DFT results

At the r2SCAN meta-GGA level, orthorhombic Al1 Hf2 N6 Nb3 (Amm2, No. 38) shows a mean density of states in a window of roughly ±0.4 eV centred on E_F of 0.301 states/eV per atom.
At the rev-vdW-DF2 level, cubic Ca1 Na1 Si1 Tl1 (F-43m, No. 216) shows a lowest zone-centre optic mode frequency (negative when imaginary) of 67.94 1/cm.
According to DFT (PBEsol), monoclinic Cd1 Cs4 Mg1 Sn2 (Cm, No. 8) has a relative energy taking the C2/m atomic ordering with 100% unlike-species pairs as zero of 0.469 meV per atom.
According to DFT (PBEsol), orthorhombic C2 Ni1 Sc1 (Amm2, No. 38) (remark: without LO-TO splitting) has a highest phonon wavenumber at q = 0 (without LO–TO splitting) of 1384 1/cm.
At the r2SCAN meta-GGA level, orthorhombic Ga1 Nb1 O8 Pb4 (Cmmm, No. 65) (at 2 GPa) shows a harmonic mean of the directional hole effective masses of 0.454 mₑ.
At the HSE06 hybrid DFT level, rhombohedral SrZrO3 (strontium zirconium oxide) (R3c, No. 161) shows a calculated bandgap energy of 5.32 eV.
According to HSE06 hybrid DFT, ZnSiO3 (R3c) (remark: without LO-TO splitting) has a highest phonon wavenumber at q = 0 (without LO–TO splitting) of 852 1/cm.
At the PET-OMat-S (machine-learned potential) level, orthorhombic Cr1 Mn1 Re1 Ta4 W1 (Pmm2, No. 25) shows a mean atomic volume of 15.8 Å^3/atom.
At the r2SCAN meta-GGA level, rhombohedral ordered AlAs0.375Sb0.625 (R3m, No. 160) (ordering with R3m symmetry, 25% of pairs unlike) shows a mean atomic volume of 27.0 Å^3/atom.
According to r2SCAN meta-GGA, tetragonal diplatinum silicide has a lattice constant a of 3.945 angstrom, a cell parameter along the c axis of 5.966 angstrom, a mass per unit volume of 14.96 g/cc and a mean nearest-neighbour (NN) spacing of 2.473 angstrom. Measurements on it find a = 3.933, c = 5.91 Å and a density of 15.196 g/cm³ (α, ZrH2 type, at 34 at.% Si, X-ray density).
At the DFT (PBEsol) level, LaPtSi2 (Cmcm) shows a mean atomic volume of 19.1 Å^3/atom.
According to MACE-MPA-0+D3(BJ) (machine-learned potential), trigonal As5 Ga1 Se6 Te3 (P3m1, No. 156) (remark: without LO-TO splitting) has a highest phonon wavenumber at q = 0 (without LO–TO splitting) of 242 1/cm.
At the rVV10 level, trigonal Al4 Co3 Cu1 (P3m1, No. 156) shows a mean density of states in a window of roughly ±0.2 eV centred on E_F of 0.851 states/eV per atom, a spin polarization ratio near the Fermi energy of -38.89 % and a largest atomic spin magnetic moment of 1.386 Bohr magnetons.
According to DFT (PBEsol), tetragonal P2 Pb1 Pd7 (I4/mmm, No. 139) (under biaxial strain of -1.2% in the (001) plane) has a mean atomic volume of 15.3 Å^3/atom.
According to HSE06 hybrid DFT, scheelite-type barium tungsten oxide (under biaxial strain of +2% in the (100) plane) has a calculated direct gap E_g,dir of 6.354 eV, a strain energy per atom of 2.963 meV per atom and an average in-plane stress (tensile positive) of 1.507 GPa.
At the AM05 level, monoclinic Al1 As1 Ga1 Sb1 (P2/m, No. 10) (remark: doubtful: it includes the strain energy of another functional's geometry) shows a formation enthalpy of -0.04 eV atom⁻¹.
According to r2SCAN+D4, monoclinic Cs2UO2Cl4 (cesium uranyl tetrachloride) (C2/m, No. 12) (under biaxial strain of +1.5% in the (001) plane) has a mean atomic volume of 29.6 Å^3/atom. In the lab, unstrained Cs2UO2Cl4 (C2/m) shows a volume of 28.58 Å³/atom (100 K, diffraction).
At the r2SCAN meta-GGA level, orthorhombic Co1 Pd5 (Cmmm, No. 65) (at 2.5 GPa) shows a longest Co bond length in the first coordination shell of 2.721 angstrom and a volumetric strain of -1.318 %.
At the r2SCAN+D3(BJ) level, cyclododecasulfur (sulphur) shows a harmonic mean of the directional hole effective masses of 1.135 mₑ.
At the DFT (PBEsol) level, rhombohedral O2 Y3 (R-3m, No. 166) (remark: without LO-TO splitting) shows a highest phonon wavenumber at q = 0 (without LO–TO splitting) of 351 1/cm.
At the DFT-LDA level, tetragonal ordered ZnSe0.5S0.5 (P-4m2, No. 115) shows a mean atomic volume of 20.0 Å^3/atom.
According to DFT (PBEsol), tetragonal Fe1 Hf2 P2 Pd1 (P-4m2, No. 115) has a bulk modulus of 173 GPa.
According to r2SCAN+D3(BJ), monoclinic Ga2 In2 Se3 Te3 (P2/m, No. 10) has a mean atomic volume of 26.9 Å^3/atom.
At the r2SCAN+rVV10 level, orthorhombic As3 In5 P1 Sb1 (Imm2, No. 44) shows a mean atomic volume of 28.8 Å^3/atom.
According to r2SCAN meta-GGA, hexagonal Mn1 N3 Sr3 (P63/m, No. 176) (+1% biaxial strain parallel to (0001), zero out-of-plane strain) has a magnetic moment per atom of 0.19 μB per atom.
According to GFN1-xTB (tight binding), SnSi7 (I-42m) (on the lattice of GeSi7) has a lowest zone-centre optic mode frequency (negative when imaginary) of 75.36 1/cm.
According to r2SCAN meta-GGA, cubic Co2Si (dicobalt silicide) (Fm-3m, No. 225) has a polycrystalline Poisson's ratio ν (Hill average) of 0.382, a longitudinal sound speed in the polycrystalline material of 5.959 km/s, a polycrystalline transverse sound velocity of 2.600 km/s and a Θ_D (elastic) of 382.9 K.
At the r2SCAN+rVV10 level, monoclinic S1 Te1 W1 (P2/m, No. 10) shows a mean atomic volume of 21.4 Å^3/atom.
At the HSE06+D3 level, orthorhombic C1 Cl1 N1 (Imm2, No. 44) shows a calculated bandgap energy of 7.05 eV.
According to PET-MAD-S 1.6 (machine-learned potential), monoclinic Ga1 In2 Sb3 (C2/m, No. 12) (C2/m-ordered) has a formation enthalpy of 0.00 eV atom⁻¹.
According to DFT (PBEsol), α-ditantalum carbide (under biaxial strain of +1.5% in the (11-20) plane) (remark: doubtful) has a Fermi velocity averaged over the Fermi surface of 3.855 10⁵ m/s.
At the r2SCAN meta-GGA level, tetragonal Co6 Ni1 Pt1 (P4/nmm, No. 129) shows a formation enthalpy of -0.05 eV atom⁻¹.